Task: estimate the WC result for monoclinic Al3GaSb3As (Pm) (remark: doubtful: it includes the strain energy of another functional's geometry).
Answer: enthalpy of formation -0.2 eV per atom

Q: What does r2SCAN+SOC give for the neutral tellurium self-interstitial (Te_i) in hexagonal MoNbTe4 (P-6m2) (24-atom supercell, elemental reference states) (remark: doubtful: it includes the strain energy of another functional's geometry)?
A: The ΔE_f is 2.5 eV.

Task: estimate the MEAM (force field) result for monoclinic Co2Fe5 (C2/m) (remark: without LO-TO splitting).
Answer: highest optical phonon frequency at Γ 293 cm⁻¹

Task: estimate the r2SCAN result for phosphorus substituting for boron (P_B) in tetragonal Mo3B2 (P4/mbm) (1/12 substitution).
Answer: cell parameter a 6.047 Å, c 3.165 Å, average distance from the dopant site to its nearest neighbor 2.112 Å and change in cell volume per atom 1.831 %

Q: What does PBE give for a (100) slab of tetragonal Ga3PtY (I-4m2) (6.1 Å thick)?
A: The electron work function is 4.0 eV.

Q: What does PBE give for a free-standing 2D crystal of Y2C2IBr?
A: The enthalpy of formation is -1.1 eV per atom.

Task: estimate the PBEsol result for a (11-20) slab of hexagonal NbP (P-6m2) (11.6 Å thick).
Answer: calculated energy gap 0.0 eV
In experiments on bulk NbP (I41md), the band gap is 0 eV (a metal, no gap).

Task: estimate the PBE+D3(BJ) result for the neutral sulfur vacancy (V_S) in hexagonal MoTaS2Se2 (P-6m2) (calculated in a cell of 24 atoms).
Answer: average outward relaxation of the first-neighbor shell around the defect 0.162 Å and largest displacement of a host atom 0.379 Å